First-principles data

We ran PBE on Fe<sub>2</sub>CdSr<sub>3</sub>O<sub>6</sub> (No. 12) and found that its mean atomic volume is 14.5 Å³/atom. We ran PET-OMat-S (machine-learned potential) on PtCuAl4 (Cmme) and found that its mean atomic volume is 15.8 Å³/atom. We ran PET-MAD-S 1.6+D3(BJ) (machine-learned potential) on TiPt2S2Se4 (Cm) and found that its mean atomic volume is 20.8 Å³/atom. When MgLaGa (P-62m) is calculated with PBE, the mean atomic volume is 25.7 Å³/atom. Experiment gives it a volume of 25.56 Å³/atom (diffraction). When ordered Ta<sub>0.75</sub>Nb<sub>0.25</sub>C (No. 12) is calculated with PET-MAD-S 1.6 (machine-learned potential), the mean atomic volume is 11.1 Å³/atom. When Al<sub>2</sub>CuNiPt (No. 156) is calculated with EAM (force field), the mean atomic volume is 14.6 Å³/atom. We ran LDA on InGaPAs (Pmm2) and found that its mean atomic volume is 23.4 Å³/atom. When Ga<sub>3</sub>AsSb<sub>2</sub> (No. 156) is calculated with PET-OMat-S (machine-learned potential), the mean atomic volume is 28.0 Å³/atom. When ordered Ta<sub>0.5</sub>Nb<sub>0.5</sub>ReSi<sub>4</sub> (No. 2) is calculated with PET-OMAD-S (machine-learned potential), the mean atomic volume is 13.6 Å³/atom. We ran EAM (force field) on Fe2Co6PdPtNi6 (I4mm) and found that its mean atomic volume is 11.5 Å³/atom. We ran revPBE on cubic SnBaO<sub>3</sub> and found that its mean atomic volume is 15.2 Å³/atom. In the lab, it shows a volume of 13.87 Å³/atom (diffraction). We ran PBE on Al<sub>4</sub>Cu<sub>2</sub>NiRu (No. 65) and found that its mean atomic volume is 13.1 Å³/atom.